DFT results

Task: estimate the hybrid DFT (HSE06) result for CaPdPO6 (space group P312) (remark: doubtful: the average over energy may be far from the value at the Fermi level itself, and can even change the other way).
Answer: density of states within about 0.2 eV of the Fermi level 0.425 states/eV per atom

Task: estimate the r2SCAN+rVV10 result for Ni3Se4 (space group No. 12) (lattice fixed to that of Pd3Se4).
Answer: density of states within about 0.2 eV of the Fermi level 0.699 states/eV per atom

Task: estimate the hybrid DFT (HSE06) result for Ta4IrZn3 (space group No. 47).
Answer: density of states within about 0.2 eV of the Fermi level 0.361 states/eV per atom, shear modulus (Hill average) 79.35 GPa, Young's modulus (Hill average) 209.1 GPa, Poisson's ratio (Hill average) 0.318, longitudinal speed of sound in a polycrystal 4.520 km/s and transverse speed of sound in a polycrystal 2.337 km/s

Q: What does DFT (r2SCAN) give for ZrVCu2Ga4 (space group No. 99) (-1.5% [100] uniaxial strain)?
A: The density of states within about 0.2 eV of the Fermi level is 0.510 states/eV per atom, the energy relative to the unstrained cell is 1.569 meV/atom and the uniaxial stress, positive in tension is -2.258 GPa.

Q: What does r2SCAN+rVV10 give for MnTe2 (space group Cmce) (+1.6% biaxial strain in the (001) plane)?
A: The density of states within about 0.2 eV of the Fermi level is 0.415 states/eV per atom, the spin polarisation near the Fermi level is 67.98 %, the largest spin moment on one atom is 3.710 μB, the energy relative to the unstrained cell is 3.161 meV/atom and the mean in-plane stress, positive in tension is 1.182 GPa.
Measurements on unstrained MnTe2 (pyrite, Pa-3) find an ordered moment of 5 μB (for Mn).

Task: estimate the DFT-PBEsol result for ordered Sn0.625Si0.375 (space group No. 115).
Answer: density of states within about 0.2 eV of the Fermi level 0.141 states/eV per atom, shear modulus (Hill average) 25.72 GPa, Young's modulus (Hill average) 66.79 GPa, elastic constant C11 85.88 GPa, elastic constant C12 41.73 GPa and elastic constant C13 41.22 GPa

Task: estimate the DFT-PBEsol result for Sr2Cu3O5 (space group No. 71) (+0.75% [010]/[001] shear strain).
Answer: density of states within about 0.2 eV of the Fermi level 0.498 states/eV per atom, energy relative to the unstrained cell 0.153 meV/atom and shear stress 0.524 GPa

Q: What does r2SCAN-L give for L10 NiPt (space group No. 123) (biaxially strained by -1.2% in the (100) plane)?
A: The density of states within about 0.2 eV of the Fermi level is 1.165 states/eV per atom, the mean Fermi velocity is 3.686 10⁵ m/s, the spin polarisation near the Fermi level is -55.34 %, the largest spin moment on one atom is 0.765 μB, the energy relative to the unstrained cell is 4.518 meV/atom and the mean in-plane stress, positive in tension is -4.030 GPa.
In experiments on unstrained Ni0.5Pt0.5 (alloy, Fm-3m), the ordered moment is 0.28 μB (for Ni, magnetic diffuse neutron scattering).

Task: estimate the DFT (r2SCAN) result for YGe3 (space group No. 63) (+2% biaxial strain in (100), no Poisson relaxation).
Answer: density of states within about 0.2 eV of the Fermi level 0.300 states/eV per atom, energy relative to the unstrained cell 9.754 meV/atom and mean in-plane stress, positive in tension 3.622 GPa

Task: estimate the BEEF-vdW result for MnFe7 (space group No. 139).
Answer: density of states within about 0.2 eV of the Fermi level 0.845 states/eV per atom, spin polarisation near the Fermi level 38.01 % and largest spin moment on one atom 2.319 μB

Q: What does DFT-PBEsol give for Zr4CrN5 (space group No. 166)?
A: The density of states within about 0.2 eV of the Fermi level is 0.313 states/eV per atom, the spin polarisation near the Fermi level is -15.73 % and the largest spin moment on one atom is 2.026 μB.

Q: What does DFT (r2SCAN) give for MnCo3Pd (space group No. 44) (remark: doubtful: the result may owe much to the strain of another method's geometry)?
A: The density of states within about 0.2 eV of the Fermi level is 0.776 states/eV per atom, the spin polarisation near the Fermi level is -59.09 % and the largest spin moment on one atom is 3.248 μB.

Q: What does DFT (LDA) give for monoclinic NaNiO2 (biaxially strained by -0.75% in the (001) plane)?
A: The density of states within about 0.2 eV of the Fermi level is 0.367 states/eV per atom, the mean Fermi velocity is 1.461 10⁵ m/s, the spin polarisation near the Fermi level is 94.72 %, the largest spin moment on one atom is 0.690 μB, the energy relative to the unstrained cell is 1.189 meV/atom and the mean in-plane stress, positive in tension is -2.475 GPa.
Experimentally, unstrained NaNiO2 (monoclinic Jahn-Teller distorted layered structure, C2/m) has an ordered moment of 1 μB (powder, for Ni, neutron diffraction).

Task: estimate the DFT (LDA) result for GaAl3PSb3 (space group R3m).
Answer: density of states within about 0.2 eV of the Fermi level 0.040 states/eV per atom

Task: estimate the DFT-PBEsol result for CaMg5Ga2 (space group No. 71).
Answer: density of states within about 0.2 eV of the Fermi level 0.366 states/eV per atom

Task: estimate the DFT (r2SCAN) result for Ba2HfFeO6 (space group No. 225).
Answer: density of states within about 0.2 eV of the Fermi level 0.150 states/eV per atom, spin polarisation near the Fermi level 100 % and largest spin moment on one atom 3.541 μB